DFT results

TiCuAu8 in C2/m by MACE-MPA-0 (machine-learned potential) => V/N 17.3 Å3/atom
AsS5Sc6 in #12 by DFT-PBEsol => V/N 17.5 Å3/atom
AlAsGa2InP3 in #8 by DFT (r2SCAN) => V/N 22.2 Å3/atom
AgClCs2 in #63 by DFT-PBEsol => V/N 42.4 Å3/atom
NbO8Sr3Ta in #160 by hybrid DFT (HSE06) => V/N 15.9 Å3/atom
Al2Mg2S3Te2 in #164 by rVV10 => V/N 24.6 Å3/atom
Rh2RuZr3 in #164 by DFT-PBEsol => V/N 17.1 Å3/atom
Ga2Se2Te in #109 by WC => V/N 28.4 Å3/atom [measured: volume 28.26 Å³/atom (diffraction)]
O8SiTi2Zr in #65 by SevenNet-l3i5 (machine-learned potential) => V/N 10.6 Å3/atom
Al2AsGaInP3 in #6 by GFN1-xTB (tight binding) => V/N 22.8 Å3/atom
AgAuCo4Zr6 in #139 by DFT-PBEsol => V/N 16.7 Å3/atom
TiV5 in #65 by MACE-MPA-0 (machine-learned potential) => V/N 13.9 Å3/atom
Ru3RhAl8 in C2/m by DFT-PBEsol => V/N 13.8 Å3/atom
ordered CdSe0.6Te0.4 in #44 by hybrid DFT (HSE06) => V/N 31.4 Å3/atom
Li2Pb2S3 in #12 by DFT (r2SCAN) => V/N 23.0 Å3/atom
InAlBP3 in Pmn21 by PET-OMat-S (machine-learned potential) => V/N 18.9 Å3/atom